Simulation summary

At the r²SCAN level, titania-II (ε_[010] = +2.4%, uniaxial) shows a volume of 10.3 Å3/atom. In the lab, unstrained TiO2 (P42/mnm) shows a volume of 10.41 Å³/atom (diffraction).
At the PET-MAD-S 1.6 (machine-learned potential) level, BaCaCu2P2 (space group P-3m1) shows a volume of 20.7 Å3/atom.